[optPBE-vdW] CaNiZn4 (P-6m2, No. 187): volume per atom = 17.1 Å³/atom
[r²SCAN+SOC] Au4SnIn (Cmmm, No. 65): E_form = -0.10 eV/atom
[DFT-r2SCAN] CaCu2Al (P63/mmc, No. 194): average DOS within approximately ±0.2 eV of the Fermi level = 0.414 states/eV per atom
[PBEsol+DMFT] pyrochlore Lu2V2O7 (Fd-3m), at 9 GPa: calculated bandgap = 0.49 eV
[DFT-r2SCAN] CsZnTlF4 (I4mm, No. 107), +1% uniaxial strain parallel to [001]: calculated Eg (direct) = 4.911 eV
[DFT-PBEsol] Ca2AsF (Pmmn, No. 59) (remark: without LO-TO splitting): highest-frequency Γ mode without LO–TO splitting = 321 cm⁻¹
[DFT-r2SCAN] CaLa2Li3 (P4/mmm, No. 123): volume per atom = 30.4 Å³/atom
[DFT-r2SCAN] CaTi2Ga4 (I4/mmm, No. 139) (remark: doubtful: the average over energy may be far from the value at the Fermi level itself, and can even change the other way): average DOS within approximately ±0.2 eV of the Fermi level = 0.775 states/eV per atom
[DFT-r2SCAN] GaAl3N4 (C2/m): calculated bandgap = 3.92 eV [lab value: GaAl3N4 (alloy, P63mc): band gap 5.2 eV (film, doped, 295 K, photoluminescence)]
[DFT-PBEsol] W3Ge2Si4 (C222, No. 21) (remark: without LO-TO splitting): highest-frequency Γ mode without LO–TO splitting = 411 cm⁻¹
[DFT-r2SCAN] SrGa4S7 (C2/c, No. 15) (remark: without LO-TO splitting): highest-frequency Γ mode without LO–TO splitting = 427 cm⁻¹
[DFT-r2SCAN] InMoO4F (C2/m, No. 12), -1.5% uniaxial strain parallel to [001] (remark: doubtful: two programs disagree under PBEsol): c-axis lattice parameter = 8.217 angstrom
[rMS-RPBEl] LiSr2AsO (P4/mmm, No. 123): calculated bandgap = 0.24 eV
[RS-DDH] ZrSnSSe3 (P3m1), at 1.5 GPa: calculated bandgap = 1.06 eV
[DFT-PBEsol] HgSc2SeTe3 (P1, No. 1), lattice fixed to that of HgAl2SeTe3: softest optical mode frequency at q = 0 (negative if unstable) = 23.16 cm⁻¹
[DFT-r2SCAN] In4NSb3 (Amm2): mass per unit volume = 5.926 g/cm^3, ⟨dNN⟩ = 2.503 angstrom, cell parameter a = 4.325 angstrom, unit-cell parameter b = 8.801 angstrom, c-axis lattice parameter = 12.34 angstrom, ⟨dNN⟩ (Sb site, 4-fold coordination) = 2.826 angstrom